K2PtBr4 (P4/mmm): calculated and measured properties

Formation energy
- calculated, MACE-MPA-0+D3(BJ) (machine-learned potential): -1.352 eV/atom
- calculated, PBE: -1.145 eV/atom
- calculated, r²SCAN+rVV10: -1.268 eV/atom
- calculated, PET-MAD-S 1.6 (machine-learned potential): -1.42 eV/atom
- calculated, r2SCAN: -1.302 eV/atom
- calculated, HSE06+D3: -1.265 eV/atom
- calculated, LDA: -1.366 eV/atom
- calculated, rev-vdW-DF2: -1.129 eV/atom
- calculated, PBEsol: -1.234 eV/atom
- lab: -915.2 kJ/mol, or -1.355 eV/atom (formation enthalpy, 298.15 K, National Bureau of Standards selected thermochemical value)
- lab: -920.5 kJ/mol, or -1.363 eV/atom (formation enthalpy, single crystal, 298 K)

Highest zone-center phonon (calculated without LO-TO splitting)
- calculated, PBE: 220.4 cm⁻¹
- calculated, r²SCAN+rVV10: 228 cm⁻¹
- calculated, r2SCAN: 226.3 cm⁻¹
- calculated, PBEsol: 234.7 cm⁻¹
- calculated, PET-OMAD-S (machine-learned potential): 233.9 cm⁻¹
- calculated, PET-OMat-S (machine-learned potential): 221 cm⁻¹
- lab: 232 cm⁻¹ (powder, far-infrared transmission)

Lattice constant c
- calculated, HSE06: 4.424 Å
- calculated, r2SCAN: 4.334 Å
- calculated, PBEsol: 4.339 Å
- calculated, PBE: 4.481 Å
- lab: 4.326 Å (cell quoted from ICSD 6063)

Lattice constant a
- calculated, HSE06: 7.475 Å
- calculated, PBE: 7.499 Å
- calculated, PBEsol: 7.313 Å
- calculated, r2SCAN: 7.407 Å
- lab: 7.35 Å (cell quoted from ICSD 6063)

Static dielectric constant
- calculated, PBEsol: 5.858
- calculated, r²SCAN and r²SCAN+rVV10: 5.03
- calculated, r²SCAN+rVV10: 5
- lab: 4.2 (along c, far-infrared reflectance)
- lab: 7.06 (in the basal plane, far-infrared reflectance)